{"compound": "Nb2PtNi", "space_group": "Cmmm", "method": "r2SCAN meta-GGA", "atomic volume [Å³ per atom]": 15.2}
{"compound": "Nb4Si3GeSe4", "space_group": "I-42m", "method": "rVV10", "atomic volume [Å³ per atom]": 19.3}
{"compound": "Ta4NbW", "space_group": "C2/m", "system": "+0.8% biaxial strain in the (010) plane", "method": "PET-OMAD-S (machine-learned potential)", "atomic volume [Å³ per atom]": 17.4}
{"compound": "Mg2Y6Ga3Si", "space_group": "I4mm", "system": "-2.4% biaxial strain in the (001) plane", "method": "HISS", "atomic volume [Å³ per atom]": 23.4}
{"compound": "hexagonal Al2Pt3Ca", "space_group": "P6/mmm, hexagonal", "method": "optB88-vdW", "atomic volume [Å³ per atom]": 18.0}
{"compound": "trigonal Sn2Ca", "space_group": "P-3m1, trigonal", "system": "[11-20] axis strained uniaxially by +3%", "method": "PET-OMat-S (machine-learned potential)", "atomic volume [Å³ per atom]": 31.0}
{"compound": "tetragonal In2RhSc3", "space_group": "P4/mmm, tetragonal", "method": "HSE06 hybrid DFT", "atomic volume [Å³ per atom]": 20.5}
{"compound": "Mg3Ni2Cu", "space_group": "Cmmm", "method": "EAM (force field)", "atomic volume [Å³ per atom]": 16.9}
{"compound": "tetragonal ZnPd5Se", "space_group": "P4/mmm, tetragonal", "method": "r²SCAN+D3(BJ)-ATM", "atomic volume [Å³ per atom]": 15.5}
{"compound": "triclinic Ga3AlSe6", "space_group": "P1, triclinic", "method": "HSE06 hybrid DFT", "atomic volume [Å³ per atom]": 25.6}
{"compound": "tetragonal Tl2MgSiSe4", "space_group": "I-42m, tetragonal", "method": "r2SCAN meta-GGA", "atomic volume [Å³ per atom]": 27.0}
{"compound": "cubic PdRuHf2", "space_group": "Fm-3m, cubic", "method": "r2SCAN meta-GGA", "atomic volume [Å³ per atom]": 17.5}
{"compound": "trigonal Al2InPAs2", "space_group": "P3m1, trigonal", "system": "[0001] axis strained uniaxially by +1%", "method": "DFT (PBEsol)", "atomic volume [Å³ per atom]": 23.8}
{"compound": "trigonal YSc2N3", "space_group": "P-3m1, trigonal", "method": "DFT-LDA", "atomic volume [Å³ per atom]": 11.9}
{"compound": "RbLi2SbBr6", "space_group": "R-3", "method": "MS2", "atomic volume [Å³ per atom]": 34.3}
{"compound": "rhombohedral GaCuPdBa", "space_group": "R3m, rhombohedral", "method": "TM", "atomic volume [Å³ per atom]": 22.7}
{"compound": "rhombohedral CaLi2Na2P2", "space_group": "R-3m, rhombohedral", "system": "[1-100] axis strained uniaxially by -1.6%", "method": "DFT (PBEsol)", "atomic volume [Å³ per atom]": 19.0}
{"compound": "tetragonal Sn3Si7", "space_group": "I-4m2, tetragonal", "system": "-1.5% (001) biaxial strain", "method": "GFN1-xTB (tight binding)", "atomic volume [Å³ per atom]": 24.6}
{"compound": "orthorhombic SrO2", "space_group": "Cmcm, orthorhombic", "system": "-1% (001) biaxial strain", "method": "DFT (PBEsol)", "atomic volume [Å³ per atom]": 16.8, "measured": "unstrained SrO2 (I4/mmm): volume 13.76 Å³/atom (diffraction)"}
{"compound": "triclinic AuTeH", "space_group": "P-1, triclinic", "method": "SCAN+rVV10", "atomic volume [Å³ per atom]": 23.7}
{"compound": "delta-GaSe", "space_group": "P6_3mc, hexagonal", "system": "[11-20] axis strained uniaxially by -2%", "method": "rVV10", "atomic volume [Å³ per atom]": 25.4, "measured": "unstrained GaSe (P63mc): volume 24.41 Å³/atom (diffraction)"}
{"compound": "hexagonal ZrBaAs2", "space_group": "P6_3/mmc, hexagonal", "method": "PET-OMat-S (machine-learned potential)", "atomic volume [Å³ per atom]": 27.2}
{"compound": "VFeP", "space_group": "P63/mmc", "method": "OFR2", "atomic volume [Å³ per atom]": 11.1}
{"compound": "AgSbS2", "space_group": "Pnma", "method": "MACE-MPA-0+D3(BJ) (machine-learned potential)", "atomic volume [Å³ per atom]": 23.1, "measured": "AgSbS2 (C2/c): volume 23.17 Å³/atom (diffraction)"}
{"compound": "trigonal Sn3Ti2S7Se3", "space_group": "P3m1, trigonal", "system": "[11-20] axis strained uniaxially by -1.5%", "method": "HSE06+D3(BJ)", "atomic volume [Å³ per atom]": 21.0}
{"compound": "Mg2Cd2HgTe5", "space_group": "R3m", "system": "-3.6% biaxial strain in the (0001) plane", "method": "PET-OMat-S (machine-learned potential)", "atomic volume [Å³ per atom]": 34.2}
{"compound": "rhombohedral Bi2YNaO6", "space_group": "R3, rhombohedral", "method": "SevenNet-0 (machine-learned potential)", "atomic volume [Å³ per atom]": 15.5}
{"compound": "rock-salt MgSe", "space_group": "Fm-3m", "system": "-3% biaxial strain in the (001) plane", "method": "DFT (PBEsol)", "atomic volume [Å³ per atom]": 19.3}
{"compound": "tetragonal AlCuNb", "space_group": "P4/nmm, tetragonal", "method": "MACE-MPA-0 (machine-learned potential)", "atomic volume [Å³ per atom]": 15.5}
{"compound": "CsSrF3", "space_group": "R-3c", "method": "r2SCAN meta-GGA", "atomic volume [Å³ per atom]": 21.4}
{"compound": "rhombohedral ReNb3S8", "space_group": "R3m, rhombohedral", "method": "r²SCAN+D3(BJ)", "atomic volume [Å³ per atom]": 18.7}
{"compound": "rhombohedral ZnCuSr2", "space_group": "R3m, rhombohedral", "method": "DFT-LDA", "atomic volume [Å³ per atom]": 29.9}